{"compound": "RuPt", "space_group": "P-6m2", "method": "r²SCAN", "volume [Å³ per atom]": 14.5}
{"compound": "ordered In0.25Al0.75As", "space_group": "P-43m", "system": "[001] axis strained uniaxially by +1.5%", "method": "GW (G0W0@PBE)", "calculated bandgap [eV]": 1.79}
{"compound": "PtPd4", "space_group": "R-3m", "system": "+2% strain along [0001], no Poisson relaxation", "method": "AM05", "electronic density of states near the Fermi level (within about 0.2 eV) [states/eV per atom]": 2.032}
{"compound": "Pt2In3", "space_group": "P-3m1", "method": "GGA-PBE", "mass density [g/cc]": 11.74, "average distance from each atom to its closest neighbor [Å]": 2.763, "a [Å]": 4.616, "length of lattice vector c [Å]": 5.633, "Pt-site bond length averaged over the 11 nearest neighbours [Å]": 2.944, "lab value": "a = 4.53, c = 5.51 Å (D5_13)"}
{"compound": "YTaO4 (yttrium tantalate)", "space_group": "P-4m2", "method": "AM05", "hole effective mass (harmonic mean over directions) [m_e]": 1.335}
{"compound": "Ni2MnHg", "space_group": "Fm-3m", "system": "fixed Ni2MnIn cell", "method": "GGA-PBE", "electronic density of states near the Fermi level (within about 0.2 eV) [states/eV per atom]": 0.666, "mean Fermi velocity ⟨v_F⟩ [10⁵ m/s]": 4.293, "near-E_F spin polarization [%]": -38.09, "maximum site-projected spin moment [Bohr magnetons]": 3.608}
{"compound": "IrCo2", "space_group": "P-3m1", "system": "[0001] axis strained uniaxially by -1.2%", "method": "LDA", "remark": "not the ground state", "volume [Å³ per atom]": 11.5}
{"compound": "ordered Mg0.5Cd0.5Cl2", "system": "free-standing 2D crystal, fixed MgZnCl4 cell", "method": "GGA-PBE", "average distance from each atom to its closest neighbor [Å]": 2.526, "out-of-plane distance between the outermost atoms [Å]": 3.024, "Cd-site bond length averaged over the 6 nearest neighbours [Å]": 2.623}
{"compound": "Pb3Hg2ZnTe6", "space_group": "P3m1", "method": "GGA-PBEsol", "hole effective mass (harmonic mean over directions) [m_e]": 0.209}
{"compound": "HfNbC2", "space_group": "P4/mmm", "method": "LDA", "electronic density of states near the Fermi level (within about 0.4 eV) [states/eV per atom]": 0.305}
{"compound": "GaAs", "space_group": "P63mc", "system": "on the lattice of InAs", "method": "LDA", "remark": "doubtful", "modulus of rigidity (Hill average) [GPa]": 30.66, "E_Hill [GPa]": 62.24, "C11 [GPa]": 64.23, "C12 [GPa]": 3.50, "C13 [GPa]": -3.72, "C33 [GPa]": 71.93, "lab value": "unstrained GaAs (F-43m): shear modulus 46.6 GPa, Young's modulus 117 GPa"}
{"compound": "CdHgSSe", "space_group": "P3m1", "system": "+1.6% uniaxial strain along [0001]", "method": "r²SCAN", "lowest Γ-point phonon frequency excluding acoustic modes (imaginary reported as negative) [1/cm]": 26.46}
{"compound": "CrMn2AlN", "space_group": "P4/mmm", "method": "PET-OMat-S (machine-learned potential)", "bulk modulus B_0 [GPa]": 172}
{"compound": "Sr2HfMnO6", "space_group": "P4/mmm", "system": "[100] axis strained uniaxially by +4.5%", "method": "GGA-PBEsol", "remark": "not the ground state", "magnetization M [μB/atom]": 0.30}
{"compound": "ordered BaHf0.25Zr0.75O3", "space_group": "Im-3m", "method": "HSE06@PBE", "calculated minimum direct band gap [eV]": 5.231}
{"compound": "brookite (titanium dioxide)", "method": "Buckingham (force field)", "volume [Å³ per atom]": 10.6, "lab value": "volume 10.72 Å³/atom (diffraction)"}
{"compound": "BaSrBi6", "space_group": "P4/mmm", "system": "-1% uniaxial strain along [100]", "method": "GGA-PBE", "remark": "doubtful", "electronic density of states near the Fermi level (within about 0.2 eV) [states/eV per atom]": 0.550, "E(ε) − E(0) [meV atom⁻¹]": 0.027}
{"compound": "normal spinel magnesium aluminate", "method": "GGA-PBEsol", "mass density [g/cc]": 3.549, "average distance from each atom to its closest neighbor [Å]": 1.926, "a [Å]": 8.106, "Al-site bond length averaged over the 6 nearest neighbours [Å]": 1.923, "lab value": "density 3.55 g/cm³ (spinel, given as specific gravity), a = 8.09 Å"}
{"compound": "LiV8O13", "space_group": "P1", "method": "r²SCAN", "maximum site-projected spin moment [Bohr magnetons]": 1.900}
{"compound": "ordered Mg0.25Zn0.75O", "space_group": "P3m1", "method": "PBE0+D3(BJ)", "calculated bandgap [eV]": 3.53, "lab value": "Mg0.25Zn0.75O (alloy, wurtzite, P63mc): band gap 3.8 eV (film, 300 K, optical absorption)"}
{"compound": "InCu3O2", "space_group": "P2", "system": "+1.2% uniaxial strain along [100]", "method": "GGA-PBE", "E(ε) − E(0) [meV atom⁻¹]": 0.066, "uniaxial stress σ (positive in tension) [GPa]": 0.184}
{"compound": "BaLi2Se2", "space_group": "I4/mmm", "method": "LDA", "volume [Å³ per atom]": 21.8}
{"compound": "ordered Mg0.125Cd0.25Zn0.625O", "space_group": "P3m1", "method": "SevenNet-0 (machine-learned potential)", "volume [Å³ per atom]": 13.4}
{"compound": "AgIn", "space_group": "P3m1", "system": "under biaxial strain of +2.4% in the (0001) plane", "method": "MACE-MPA-0 (machine-learned potential)", "volume [Å³ per atom]": 22.1}